Task: estimate the SOGGA result for AsO6PSn [P312] (remark: without LO-TO splitting).
Answer: top optical phonon 770 cm⁻¹

Task: estimate the hybrid DFT (HSE06) result for Hg3Se3TeZn [R3m].
Answer: mean electron mass 0.03 electron masses

Task: estimate the HISS result for Cd2HgTe4Zn [Pm].
Answer: volume 33 Å³ per atom

Task: estimate the DFT (r2SCAN) result for ordered Sn1.5Ge1.5Pb [R3m].
Answer: computed band gap 0.0 eV

When Al2CdSe4 (I-4) is measured, the volume is 25.20 Å³/atom (diffraction).
Task: estimate the DFT (r2SCAN) result for defect chalcopyrite Al2CdSe4 [I-4].
Answer: volume 26 Å³ per atom

Q: What does DFT (r2SCAN) give for HgMoO6Sr2 [I4/m]?
A: The mean electron mass is 0.45 electron masses.

Q: What does HSE12s give for Cr3N [P6322] (-4.5% biaxial strain in the (0001) plane) (remark: without LO-TO splitting)?
A: The top optical phonon is 738 cm⁻¹.

Q: What does BEEF-vdW give for Ag2HgS3SeSn [Cm] (+2% [010] uniaxial strain, lateral dimensions fixed) (remark: without LO-TO splitting)?
A: The top optical phonon is 294 cm⁻¹.

Task: estimate the MACE-MPA-0 (machine-learned potential) result for BaSr2SnO [P4/mmm] (remark: without LO-TO splitting).
Answer: top optical phonon 195 cm⁻¹

Q: What does DFT (r2SCAN) give for GeMgTe2 [P6_3mc] (remark: doubtful: it includes the strain energy of another functional's geometry)?
A: The energy of formation is -0.4 eV per atom.

Q: What does hybrid DFT (HSE06) give for Zr2AlC [R3m] (on the lattice of Ti2AlC)?
A: The lowest optical phonon at the zone centre (negative if imaginary) is 223.9 cm⁻¹.

Task: estimate the DFT (LDA) result for B4VZr2 [Immm].
Answer: density of states within about 0.2 eV of the Fermi level 0.446 states/eV per atom